- CdAlPS [R3m]: B3LYP cell volume per atom 23 A^3/atom
- Mo6Co7 mu phase: PBEsol cell volume per atom 12 A^3/atom; vs experiment: volume 12.90 Å³/atom (diffraction)
- delta-gallium selenide: r2SCAN+D3(BJ) cell volume per atom 24 A^3/atom; vs experiment: volume 24.41 Å³/atom (diffraction)
- PbGe3C2 [P3m1], -0.75% (11-20) biaxial strain: CHGNet 0.3.0 (machine-learned potential) (remark: doubtful: it relaxed to a cell whose proportions differ from the given one's by over 8%) cell volume per atom 18 A^3/atom
- Cu2SrCaMg2Si2N6 [C2]: r2SCAN cell volume per atom 12 A^3/atom
- ordered In0.75Al0.25As [R-3m]: r2SCAN cell volume per atom 22 A^3/atom
- Mg4PdZn2 [R-3m]: PBEsol cell volume per atom 18 A^3/atom
- NaZnP [P-6m2]: HSE06 cell volume per atom 21 A^3/atom
- Ni8Bi2P [Immm]: HSE06 cell volume per atom 13 A^3/atom
- Cd4S2SeTe [I-42m]: HSE06 cell volume per atom 29 A^3/atom
- CuIn2Bi [R3m], -1.2% (0001) biaxial strain: r2SCAN cell volume per atom 25 A^3/atom
- V2ReS6 [Cm], uniaxial strain ε = +1.5% along [010]: r2SCAN+D3(BJ) cell volume per atom 17 A^3/atom
- In4NP2As [P-4m2], Pmm2 atomic arrangement with 57% mixed pairs: GFN1-xTB (tight binding) cell volume per atom 24 A^3/atom
- niobium disulfide [R-3m], uniaxial strain ε = -1% along [11-20]: r2SCAN+rVV10 cell volume per atom 20 A^3/atom
- RbInI4O12 [C2], -0.5% biaxial strain in the (001) plane: r2SCAN cell volume per atom 17 A^3/atom
- Sc2YAlN4 [Cm]: PET-OMAD-S+D3(BJ) (machine-learned potential) cell volume per atom 11 A^3/atom
- Sb3AsSeS2 [Cm]: rev-vdW-DF2 (remark: doubtful: two programs disagree under rev-vdW-DF2) cell volume per atom 28 A^3/atom
- magnesium indium sulfide [P6_3mc], uniaxial strain ε = -0.5% along [1-100]: SevenNet-l3i5+D3(BJ) (machine-learned potential) cell volume per atom 23 A^3/atom; vs experiment: unstrained MgIn2S4 (Fd-3m): volume 21.80 Å³/atom (diffraction)
- Ge3S5Se [R3]: rev-vdW-DF2 cell volume per atom 20 A^3/atom
- Sc2CoAs [Amm2], +2.4% (010) biaxial strain: r2SCAN cell volume per atom 18 A^3/atom
- PtAgF6 [R-3], pressure: 4 GPa: PBEsol cell volume per atom 13 A^3/atom
- TaNb5Mo6 [Immm], +1.5% biaxial strain in the (100) plane: r2SCAN cell volume per atom 17 A^3/atom
- Mo2ZnC [R-3m]: TM cell volume per atom 13 A^3/atom
- Ga4AlP2As3 [Imm2], +1.2% (010) biaxial strain: r2SCAN cell volume per atom 22 A^3/atom
- Lu9ZnGa2 [Cmmm]: PBEsol+U cell volume per atom 24 A^3/atom
- BaSbH [P1]: PBEsol cell volume per atom 28 A^3/atom
- Ti3RuZn2 [P4/mmm], uniaxial strain ε = +2% along [001]: MACE-MPA-0 (machine-learned potential) cell volume per atom 15 A^3/atom
- AgSbH6 [I4/mmm]: PBEsol cell volume per atom 13 A^3/atom
- NbSi [Cmmm]: PET-OMat-S (machine-learned potential) cell volume per atom 16 A^3/atom
- ZrPt2Cu [I4/mmm]: SevenNet-0 (machine-learned potential) cell volume per atom 16 A^3/atom
- In2Te3 [Cmc21], +0.5% biaxial strain in the (001) plane: HSE06+D3 cell volume per atom 34 A^3/atom; vs experiment: unstrained In2Te3 (F-43m): volume 35.18 Å³/atom (diffraction)
- LiZrPdAl [F-43m]: rMS-RPBEl cell volume per atom 16 A^3/atom